First-principles data

Compound & Space group & Case & Method & Remark & Result & experimental value \\
\hline
I3 In1 Sn1 & Cmcm & Cl replacing I (site 2 of 2), 1-in-18 replacement & LDA & doubtful: it includes the strain energy of another functional's geometry & ΔE$_{sub}$ -0.3 eV & - \\
4H-germanium carbide & - & neutral vacant Ge site (site 2 of 2), supercell size: 32 atoms & r²SCAN & - & maximum atom-resolved spin moment 0.437 Bohr magnetons & - \\
Fr2MgSeS & Ima2 & - & PET-MAD-S 1.6 (machine-learned potential) & - & Voigt–Reuss–Hill shear modulus 5.93 GPa; Hill Young's modulus E$_{H}$ 16.33 GPa; maximum zone-centre phonon frequency ω$_{max}$ of the modelled cell 357.4 1/cm; energy of mixing ΔE$_{mix}$ (reference states: Fr$_{2}$MgS$_{2}$ and Fr$_{2}$MgSe$_{2}$, both in space group Ibam) 1.417 meV/atom; Hill-averaged Poisson ratio 0.378; polycrystalline P-wave velocity 2.387 km/s & - \\
As2 Ba8 Hg3 P6 Zn1 & P1 & - & HSE & doubtful: it includes the strain energy of another functional's geometry & energy of mixing ΔE$_{mix}$ (reference states: Ba$_{4}$Hg$_{2}$AsP$_{3}$ and Ba$_{4}$Zn$_{2}$AsP$_{3}$, both in space group P1) 3.011 meV/atom & - \\
Ga1 In1 Ni4 Zr2 (11$\bar{2}$0) surface & P$\bar{3}$m1 & film 10.4 angstroms in thickness & HSE & - & electron work function 4.3 eV & - \\
Hf1 S1 Si1 & P4/nmm & neutral native Si interstitial, supercell size: 24 atoms & r²SCAN & - & maximum host-atom displacement Δr$_{max}$ 0.284 angstrom & - \\
Co1 Fe2 Pd9 & P4/mmm & Ni replacing Co, 1-in-4 replacement & r²SCAN+rVV10 & - & ΔE$_{sub}$ -0.1 eV & - \\
Al5 Ga2 N7 & C2/m & - & HSE & - & shortest nearest-neighbor distance 2.009 angstrom & - \\
Ag1 Au1 B2 O4 & C2 & - & N12 & doubtful: it includes the strain energy of another functional's geometry & energy of mixing ΔE$_{mix}$ (reference states: AgBO$_{2}$ and AuBO$_{2}$, both in space group C2/c) -15.08 meV/atom & - \\
Ru5 W1 (10$\bar{1}$0) surface & P$\bar{6}$2m & film 12.2 angstroms in thickness & MACE-MPA-0 (machine-learned potential) & - & surface energy per unit area 3.1 J/m2 & - \\
rutile molybdenum dioxide (110) surface & - & film 9.8 angstroms in thickness & HSE & - & magnetic moment 0.7 μB per atom & - \\
Mn1 Pd4 (110) surface & I4/m & film 12.9 angstroms in thickness & PBEsol+DMFT & not the ground state & maximum dynamically screened moment of a d shell in the paramagnetic state 4.183 Bohr magnetons; largest instantaneous d-electron local moment 4.250 Bohr magnetons & - \\
MnFe5Al6 & Cmmm & (010) surface, 6.1 Å film & r²SCAN & doubtful & electron work function 4.5 eV & - \\
HgZnSSe & Pm & Sb substituting for Zn (site 1 of 3), 1 in 6 & GGA-PBEsol & - & theoretical highest occupied to lowest unoccupied eigenvalue gap 0.000 eV & - \\
YNbO$_{4}$ (yttrium niobate) & P2/c & neutral native Nb interstitial, supercell size: 24 atoms & LDA & doubtful & total magnetization of the cell 0.413 Bohr magnetons; maximum atom-resolved spin moment 0.147 Bohr magnetons & - \\
Mg3 Rh1 Sc4 & P4/mmm & neutral vacant Sc site (12-fold site), 32-atom supercell, elemental reference states & r²SCAN+D3(BJ)-ATM & - & formation energy 1.7 eV & - \\
Mo1 Se8 Ti2 Zr1 & C2/m & - & PBEsol+DMFT & - & theoretical electronic band gap 0.0 eV & - \\
Al2 Ir1 Rh1 (110) surface & Fm$\bar{3}$m & film 8.4 angstroms in thickness & r²SCAN+SOC & - & electron work function 5.0 eV & - \\
Mg2Ir3Sb & - & (10-10) film, about 8 Å thick (on the ordered crystal's own axes) & LDA & - & electron work function 4.4 eV & - \\
In1 S1 Sb1 & C2/m & nanosheet, number of layers: 4 & HSE06+D3 & - & energy of cleavage 0.2 J/m2 & - \\
MgLa2Al & P4/mmm & - & LDA & doubtful: it includes the strain energy of another functional's geometry & E$_{f}$ -0.2 eV atom⁻¹ & - \\
Al2 Co3 Cu1 & P4mm & neutral vacant Al site (next to 4 Al, 9 Co and 1 Cu), supercell size: 24 atoms & GGA-PBEsol & - & average nearest-neighbor outward relaxation at the defect site -0.073 angstrom; maximum host-atom displacement Δr$_{max}$ 0.202 angstrom & - \\
Hg2 La1 & P6/mmm & - & GGA-PBEsol & - & mean atomic volume 25 Å^3/atom & volume 25.83 Å³/atom (diffraction) \\
KNa2VSe4 & I-42m & (100) surface, 11.2 Å film & LAK & - & theoretical E$_{g}$^dir 1.345 eV & - \\